First-principles data

formula & space group & functional & average volume per atom [Å3/atom] & measured \\
\hline
NbO3Rb & #227 & r²SCAN & 15 & NbO3Rb (P-1): volume 17.24 Å³/atom (diffraction) \\
BaO6TiY2 & #146 & r²SCAN & 14 & - \\
Cs2HgP & R-3m & r2SCAN+rVV10 & 39 & - \\
Mg2Ti(CN2)N2 & Pm & r2SCAN+rVV10 & 10 & - \\